Simulation summary

compound & symmetry & case & functional & remark & result & expt. \\
\hline
LuF3 & P-3m1 & -3.6% uniaxial strain along [0001] & LDA & - & average volume per atom 13 Å³ per atom & - \\
MoPtSe$_{2}$Te$_{2}$ & #187 & - & rev-vdW-DF2 & - & calculated bandgap 0.0 eV & - \\
rutile CoF$_{2}$ & - & biaxial ε$_{∥}$ = -1.2%, (001) plane & PBE & - & magnetic moment 0.0 Bohr magnetons per atom & - \\
Al$_{8}$Te$_{4}$Se$_{3}$S & #156 & biaxial ε$_{∥}$ = -1.2%, (0001) plane & r2SCAN+D3(BJ) & - & lattice parameter along the a axis 3.843 angstrom; unit-cell edge length c 33.80 angstrom; theoretical density 3.822 g/cm3; nearest-neighbor distance averaged over all atoms 2.519 angstrom; shortest Te–neighbor distance in the first coordination shell 2.610 angstrom; longest Te bond length in the first coordination shell 2.611 angstrom & - \\
AlGa$_{2}$NSb$_{2}$ & #44 & - & PET-OMat-S (machine-learned potential) & - & formation energy from the elements 0.0 eV/atom & - \\
TaPO$_{5}$ & #15 & lattice parameters set to VPO$_{5}$ values & PBEsol & - & hole conductivity effective mass (directional harmonic mean) 1.006 m0 & - \\
CdHg2Te3 & P3m1 & - & r2SCAN & - & lowest zone-centre optic mode frequency (negative when imaginary) 19.97 cm⁻¹ & - \\
CdZnSeTe & P3m1 & -1.5% uniaxial strain along [1-100] & Stillinger-Weber (force field) & without LO-TO splitting & top zone-centre optical mode 299 cm⁻¹ & - \\
ZnGeN$_{2}$ & #31 & - & PBEsol & - & average volume per atom 12 Å³ per atom & ZnGeN2 (Pna21): volume = 11.40 Å³/atom (diffraction) \\
B2 NiAl & Pm-3m & at 10 GPa & SCAN & - & density of states within about 0.2 eV of the Fermi energy 0.380 states/eV per atom; Fermi-surface average of v$_{F}$ 7.752 10⁵ m/s & - \\
SrZrN2 & R-3m & -2.4% biaxial strain in the (0001) plane & BLYP & - & calculated bandgap 0.3 eV & - \\
VMo$_{2}$WS$_{8}$ & #156 & - & PBE+D3(BJ) & - & average volume per atom 17 Å³ per atom & - \\
GaAgY$_{2}$ & #123 & - & PBE & - & Debye temperature from elastic wave velocities 261.7 K & - \\
ZnSe & #186 & lattice parameters set to ZnS values & HSE06@PBE & - & calculated direct band gap 2.936 eV & unstrained ZnSe (F-43m): band gap = 2.8 eV (bulk) \\
TiC & #225 & lattice parameters set to TiN values & LDA & - & B$_{0}$ 360 GPa & unstrained TiC (Fm-3m): bulk modulus = 240 GPa \\
TaNbO5 & Pm & +2% biaxial strain in the (001) plane, other dimensions held & r2SCAN & doubtful & electron effective mass 0.49 m0 & - \\